Simulation summary

- HfZr2C2Te (P63/mmc, #194): DFT (r2SCAN) formation energy per atom -1.02 eV/atom
- InAlI3 (P21/c, #14): DFT (r2SCAN) formation energy per atom -0.64 eV/atom
- Ti5N4 (P-3m1): DFT (r2SCAN) formation energy per atom -1.79 eV/atom
- titanium monoantimonide (P213, #198): DFT (r2SCAN) formation energy per atom -0.53 eV/atom [experiment: TiSb (P63/mmc): formation enthalpy -126.6 kJ/mol (powder, 298 K, high-temperature direct synthesis calorimetry)]
- KScTe2 (R-3m, #166): r2SCAN+rVV10 formation energy per atom -1.48 eV/atom
- LiSr8Cu3(AsO4)7(SO4) (Pm, #6): r2SCAN+U formation energy per atom -2.19 eV/atom
- CaNiGa (P63/mmc): DFT (r2SCAN) formation energy per atom -0.36 eV/atom
- CsHfReN4 (R-3m, #166): r2SCAN+rVV10 formation energy per atom -0.81 eV/atom
- Pb2Mn5O12 (P-1): r2SCAN+rVV10 formation energy per atom -1.91 eV/atom
- Na2Li7Mg3Au6In3Sn3 (P3m1, #156): r2SCAN+rVV10 formation energy per atom -0.45 eV/atom
- ordered InAs0.6P0.4 (C2, #5): DFT (r2SCAN) formation energy per atom -0.38 eV/atom
- La2Bi4O8Te (P4/mmm, #123): r2SCAN+rVV10 formation energy per atom -2.05 eV/atom
- BaLaPdGe (Pmmn, #59): r2SCAN+rVV10 formation energy per atom -0.77 eV/atom
- Ca8Pd7ThF48 (R-3, #148): DFT (r2SCAN) formation energy per atom -2.75 eV/atom
- MgBeF4 (Cmcm, #63): DFT (PBEsol) formation energy per atom -3.36 eV/atom
- mercuric selenide (P1, #1), spin-restricted: r2SCAN+rVV10 formation energy per atom -0.20 eV/atom [experiment: HgSe (sphalerite, F-43m): formation enthalpy -58.6 kJ/mol]